Calculated properties

Formula & Space group & System & Functional & Cell volume per atom [Å³ per atom] & experiment \\
\hline
WC-type VN & - & - & r2SCAN & 8.5 & VN (Fm-3m): volume 8.79 Å³/atom (diffraction) \\
Sr2MgNi16 & R3m & - & r2SCAN & 13.1 & - \\
orthorhombic Y3HfN4 & #65 & - & r2SCAN & 13.7 & - \\
tetragonal Rh2CdSi & #123 & - & r2SCAN & 14.4 & - \\
orthorhombic BaMg5Tl2 & #71 & - & r2SCAN & 27.6 & - \\
chalcopyrite GaAlAs2 & I-42d & - & r²SCAN+rVV10 & 22.6 & - \\
zinc-blende ZnS & #216 & - & r2SCAN & 19.6 & volume 19.84 Å³/atom (diffraction) \\
monoclinic Ba6SbP3 & #11 & - & r2SCAN & 40.5 & - \\
Ni & - & spin-restricted & r2SCAN & 10.4 & Ni (Fm-3m): volume 10.94 Å³/atom (diffraction) \\
Hf6N & P-31m & - & r2SCAN & 19.6 & - \\
rhombohedral Ca2MgNi16 & #160 & - & r2SCAN & 12.6 & - \\
CuInTe2 & I-42d & - & r2SCAN & 30.3 & volume 29.33 Å³/atom (diffraction) \\
tetragonal RhIr3 & #139 & - & r2SCAN & 14.1 & - \\
monoclinic Zr5VC3 & #12 & - & r2SCAN & 16.2 & - \\
tetragonal CaLa5Se8 & #82 & - & r2SCAN & 26.8 & - \\
hexagonal CaZnOS & #186 & - & r2SCAN & 17.3 & - \\